crystal & space group & measured & functional & result \\
\hline
GdPt intermetallic & Pnma & formation enthalpy -218.6 kJ/mol (powder, direct synthesis calorimetry) & PBE & formation energy -1.22 eV per atom \\
NaLaS₂ (sodium lanthanum sulfide) & R3m & - & r²SCAN+rVV10 & computed band gap 2.80 eV \\